Ta2NbGe2 (P4/mbm)
functional: GGA-PBEsol
average volume per atom: 16 Å^3/atom

Hf4InC2Sb, (11-20) film, about 8 Å thick (on the ordered crystal's own axes), with P for the outermost Sb
functional: N12
WF: 3.3 eV

Ba4TeI4 (C2/m)
functional: BEEF-vdW
DOS within ~0.2 eV of E_F: 0.426 states/eV per atom

CoCu2Al4 (R-3m), (11-20) surface, 5.5 Å slab
functional: r2SCAN meta-GGA
remark: doubtful
spin polarization near E_F: -2.83 %

Pt2NiZn (I4/mmm)
functional: MACE-MPA-0 (machine-learned potential)
lowest zone-centre optic mode frequency (negative when imaginary): 93.56 cm^-1

Zr3Ru4Ga (R-3m), Si(Ga) center, 1/4 substitution
functional: rev-vdW-DF2
remark: doubtful: it includes the strain energy of another functional's geometry
substitutional energy: -0.3 eV

SrMg2P2 (P-3m1), (11-20) surface, 8.6 Å slab
functional: HSE06 hybrid DFT
theoretical VBM–CBM gap: 2.2 eV

TaRh3 (R-3m)
functional: r2SCAN meta-GGA
average volume per atom: 14 Å^3/atom
measured: TaRh3 (Pm-3m): volume 14.38 Å³/atom (diffraction)

MgAgF4 (P21/c), Mg(Ag)⁰ center, 24-atom cell, chemical potentials of the pure elements
functional: HSE06 hybrid DFT
remark: doubtful: it includes the strain energy of another functional's geometry
formation enthalpy: -7.8 eV

YInSe3 (P3m1), atomically thin sheet, N = 3 layers
functional: rVV10
theoretical VBM–CBM gap: 0.0 eV

Sc3Ge4 (Cmcm), V(Ge)⁰ center (next to 2 Ge and 7 Sc), 42-atom cell, Ge-rich growth conditions
functional: r2SCAN+D3(BJ)-ATM
remark: doubtful: it includes the strain energy of another functional's geometry
formation enthalpy: 1.8 eV

Sr2MnS2F2 (P-4m2), V(Sr)⁰ center, supercell size: 28 atoms
functional: GGA-PBEsol
mean radial shift ⟨Δr⟩ of the defect's first neighbours (negative if inward): 0.232 angstrom
largest displacement magnitude among host-lattice atoms: 0.235 angstrom

Ru2BiPb3 (C2/m)
functional: r2SCAN meta-GGA
elastic Debye temperature θ_D: 196.3 K

Co2HfSi2 (Fmmm)
functional: N12
average volume per atom: 13 Å^3/atom

Zr2Se3Te, V(Zr)⁰ center (next to 5 Se and 1 Te) in a sheet, 24-atom cell, chemical potentials of the pure elements
functional: PET-OMat-S (machine-learned potential)
formation enthalpy: 5.2 eV

TbCoC (P42/mmc), neutral Co vacancy, 24-atom cell
functional: GGA-PBEsol
mean radial shift ⟨Δr⟩ of the defect's first neighbours (negative if inward): 0.006 angstrom
largest displacement magnitude among host-lattice atoms: 0.112 angstrom